First-principles data

| compound | space group | case | theory | remark | average volume per atom [Å³ per atom] | expt. |
|---|---|---|---|---|---|---|
| 2H-GaP | - | +0.8% [11-20] uniaxial strain | MS1 | doubtful: the cell isn't fully relaxed | 20.7 | unstrained GaP (F-43m): volume = 20.24 Å³/atom (diffraction) |
| Ga4N3As | P3m1 | +1.5% biaxial strain in the (10-10) plane | SevenNet-l3i5 (machine-learned potential) | - | 13.9 | - |
| rock-salt SnS | Fm-3m | - | PET-OMAD-S (machine-learned potential) | - | 23.6 | volume = 24.39 Å³/atom (diffraction) |
| K2SeI4 | I4/mmm, #139 | - | DFT (r2SCAN) | - | 43.7 | - |
| ZnHgGe2O6 | R3 | - | HSE12+SOC | - | 10.0 | - |
| Fr2Mn2BrCl5 | Amm2, #38 | +0.8% [100] uniaxial strain | hybrid DFT (HSE06) | not the ground state | 32.1 | - |
| K2PBr5 | I4mm, #107 | - | mBEEF | - | 34.5 | - |
| MgPb3Sn2Se6 | P3m1, #156 | - | DFT (PBEsol) | - | 26.4 | - |